Simulation summary

Within r2SCAN, TaMoCo<sub>5</sub>Pt [Amm2] (remark: doubtful) is found to have a mean atomic volume of 12.4 Å3/atom. La<sub>3</sub>NbO<sub>7</sub> [Cmcm] was studied in r2SCAN, where its mean atomic volume equals 14.9 Å3/atom. Measurements on La3NbO7 (Cmcm) find a volume of 15.01 Å³/atom (diffraction). Within HSE06+D3, pentafluorophenylsilver [Cmcm] is found to have a mean atomic volume of 13.4 Å3/atom. As measured, it has a volume of 13.15 Å³/atom (173 K, diffraction). Within PBEsol, Y<sub>7</sub>In<sub>2</sub>Se<sub>3</sub> [C2/m] is found to have a mean atomic volume of 26.2 Å3/atom. Ti3Ta2AlC2 [P3m1] was studied in r2SCAN, where its mean atomic volume equals 14.3 Å3/atom. SrCdO2 [P4/mmm] was studied in r2SCAN, where its mean atomic volume equals 15.2 Å3/atom. Within r2SCAN, SrMoF6 [Fm-3m] is found to have a mean atomic volume of 20.8 Å3/atom. CCl<sub>3</sub>F<sub>3</sub>Si [C2/m] (at 2 GPa) was studied in r2SCAN+D3(BJ), where its mean atomic volume equals 17.9 Å3/atom. In the lab, CCl3F3Si (C2/m) at ambient pressure shows a volume of 21.24 Å³/atom (diffraction).